Computed values

Calculations on K4Nb2S11 (space group Pca21) with rev-vdW-DF2 yield a cell volume per atom of 25.6 Å3/atom. Experimentally, it has a volume of 25.87 Å³/atom (293 K, diffraction).
With vdW-DF2, we obtain for 1T-platinum disulphide a cell volume per atom of 21.4 Å3/atom. Measurements on it find a volume of 18.26 Å³/atom (diffraction).
Calculations on cubic perovskite potassium trifluoronickelate with revPBE+D3 yield a C33 of 136 GPa, a C44 of 33.9 GPa and a C66 of 33.9 GPa.
Calculations on Ca2CuO3 (dicalcium cuprate) (space group Immm) with HSEsol yield a computed bandgap of 3.14 eV. In experiments on it, the band gap is 1.7 eV (electron spectroscopy).
Calculations on marcasite ruthenium diphosphide with r²SCAN0 yield an a-axis length of 5.080 Å, a lattice constant b of 5.868 Å and a c-axis length of 2.860 Å. When it is measured, a = 5.117, b = 5.891, c = 2.871 Å (diffraction, on the paper's own axes).
With DFT (r2SCAN), we obtain for Sn2ZnSr2OS6 (space group P-421m) an a-axis length of 9.703 Å and a c-axis length of 6.368 Å. Measurements on Sn2ZnSr2OS6 (P-421m) find a = 9.664, c = 6.33 Å (tetragonal).
Calculations on LiCuVO4 (space group Imma) with r²SCANh yield an a-axis length of 5.618 Å, a lattice constant b of 5.734 Å and a c-axis length of 8.753 Å. Experiment gives it a = 5.645, b = 5.8, c = 8.747 Å (X-ray diffraction, on the paper's own axes).
Calculations on CeMoO4Cl (space group Pc) with vdW-DF3-opt2 yield a m_spin(Ce) of 0.64 μB and a m_spin(Mo) of 0.02 μB.
With optB86b-vdW, we obtain for wurtzite-stannite copper cadmium germanium sulfide a cell volume per atom of 19.9 Å3/atom. In experiments on Cu2CdGeS4 (Pmn21), the volume is 19.85 Å³/atom (diffraction).
With HSEsol, we obtain for La3S4 (space group I-43d) an a-axis length of 8.629 Å. When it is measured, a = 8.7 Å (diffraction).
Calculations on tetragonal sodium tetrahydridoborate (space group P42/nmc) with r²SCAN+rVV10 yield a cell volume per atom of 8.7 Å3/atom.
With r²SCAN+D4, we obtain for filled skutterudite Fe4PrP12 a K0 of 169 GPa.